Crystal	Symmetry	Theory	Formation energy from the elements [eV atom⁻¹]	lab value
monoclinic Fe2VTaSb2	Pm, #6	r²SCAN	-0.1	-
skutterudite iridium triantimonide	-	r²SCAN	-0.4	formation enthalpy = -182 kJ/mol (powder, high-temperature direct synthesis calorimetry)
tetragonal ZnTi8	I4/mmm, #139	r²SCAN	0.0	-
monoclinic La4Sb3Te	P2/c, #13	r²SCAN+rVV10	-1.6	-
tetragonal In2Zn2Ba	P4/nmm, #129	r²SCAN	-0.4	-
CsRbCuAs	P21/m	r²SCAN+rVV10	-0.4	-
RhInO3 perovskite	-	r²SCAN	-1.3	-
orthorhombic ZnCo5Sc12	Immm, #71	r²SCAN	-0.2	-